First-principles data

Crystal; Symmetry; System; Method; Remark; Result; measured
cubic tantalum carbide; -; -2.4% biaxial strain in the (111) plane; r²SCAN; -; calculated energy band gap 0.00 eV; -
sulvanite-type copper vanadium selenide; -; started as P-43m; MACE-MPA-0 (machine-learned potential); -; structural energy difference relative to the Imm2 form -137.0 meV atom⁻¹; -
famatinite-type Cu3SbSe4; -; -1% uniaxial strain along [001]; AM05; -; V/N 22.7 A^3/atom; unstrained Cu3SbSe4 (I-42m): volume = 22.59 Å³/atom (diffraction)
1T-titanium disulfide; P-3m1; -; rSCAN; doubtful: it includes the strain energy of another functional's geometry; structural energy difference relative to the C2/m form -175.8 meV atom⁻¹; -
CsBrF6; R-3m; -; TASK; doubtful; effective mass of electrons 4.45 m_0; -
SrS3; Aea2; +1.2% biaxial strain in the (001) plane; HSE; -; calculated energy band gap 2.19 eV; -
B4Cr2Nb; Immm; -; RPA@r2SCAN; -; formation energy -0.56 eV per atom; -
B2NP; P3m1; -; r2SCAN+rVV10; -; formation energy 0.02 eV per atom; -
CoMn5Ni; R3m; -1% biaxial strain in the (0001) plane; PET-OMAD-S (machine-learned potential); -; V/N 10.1 A^3/atom; -
Li2MoNaO4; P-42_1m; -; r2SCAN-L; -; "DOS within ~0.4 eV of EF 0.196 states/eV per atom; electron spin polarization in an energy window around EF 69.63 %; maximum site-projected spin moment 0.670 μ_B"; -
Pt2Se3Te3Ti; P31m; +2.4% biaxial strain in the (0001) plane; rev-vdW-DF2; -; calculated energy band gap 0.00 eV; -
ilmenite-type ZnGeO3; R-3; +1.5% shear strain between [0001] and [1-100]; r²SCAN; -; effective mass of electrons 0.25 m_0; -
AlPt3; Cmmm; -; PET-OMat-S (machine-learned potential); -; formation energy -0.60 eV per atom; AlPt3 (P4/mbm): formation enthalpy = -280 kJ/mol (quoted from the de Boer 1988 and Pretorius 1991 compilations)
MgSnZnSe3; P3m1; -; r²SCAN; -; DOS within ~0.2 eV of EF 0.025 states/eV per atom; -
Ge2Si7Sn5; R3m; -1.6% biaxial strain in the (10-10) plane; r²SCAN; -; "unit-cell parameter c 70.21 Å; crystallographic density Dx 4.455 g/cc; ⟨dNN⟩ 2.458 Å; min. Sn–1NN distance 2.549 Å; distance from Sn to its farthest first-shell neighbor 2.789 Å; perpendicular strain ε⊥ along the (10-10) normal 1.043 %"; -
HfO10TiZr3; R3m; -; SevenNet-0 (machine-learned potential); -; V/N 10.9 A^3/atom; -
InGa2; I4/mmm; -; HSE; -; V/N 21.3 A^3/atom; -
CoNiPt4; P4/nmm; +3% shear strain between [110] and [001]; r²SCAN; -; "DOS within ~0.4 eV of EF 0.851 states/eV per atom; electron spin polarization in an energy window around EF -47.49 %; maximum site-projected spin moment 2.195 μ_B"; -
STe7Ti2W2; P3m1; -; HSE; doubtful: it includes the strain energy of another functional's geometry; formation energy -0.45 eV per atom; -
ordered Zn0.75Hg0.25Se; Fmm2; Amm2 order; GGA-PBEsol; -; "harmonic average of the effective mass of holes over crystal directions 0.136 m_0; configurational energy (Pmm2 ordering taken as zero) -2.873 meV atom⁻¹"; -
4Hb-tantalum diselenide; P6_3/mmc; +2.4% biaxial strain in the (10-10) plane; TM; -; DOS within ~0.4 eV of EF 0.556 states/eV per atom; -
C3N2NbTi4; R-3m; -; r²SCAN; -; V/N 10.1 A^3/atom; -
ordered Sn0.375Si0.625C; P3m1; at 1.5 GPa; HSE; -; calculated energy band gap 0.00 eV; -
AlGaO3; P2/m; -; GGA-PBEsol; -; V/N 14.3 A^3/atom; -
Al4CuLa2Pt; Amm2; -; r²SCAN; -; elastic Debye temperature θD 317.5 K; -
CaO4Si4; I4_1/amd; -; GGA-PBEsol; doubtful; effective mass of electrons 1.02 m_0; -
LaPt2Ga; P63/mmc; -; BLYP; doubtful; DOS within ~0.2 eV of EF 0.493 states/eV per atom; -
Nb8Rh; I4/mmm; -; MACE-MPA-0 (machine-learned potential); -; formation energy -0.14 eV per atom; -
SnTa2; P6_3/mmc; -; DFT-LDA; -; DOS within ~0.2 eV of EF 0.823 states/eV per atom; -
P2-sodium cobalt oxide; P6_3/mmc; -; PET-OMat-S (machine-learned potential); -; V/N 9.7 A^3/atom; -
beta-tridymite SiO2; P63/mmc; -; HSE; doubtful; harmonic average of the effective mass of holes over crystal directions 1.410 m_0; -
BaZn2; Imma; -; GGA-PBEsol; -; V/N 24.4 A^3/atom; -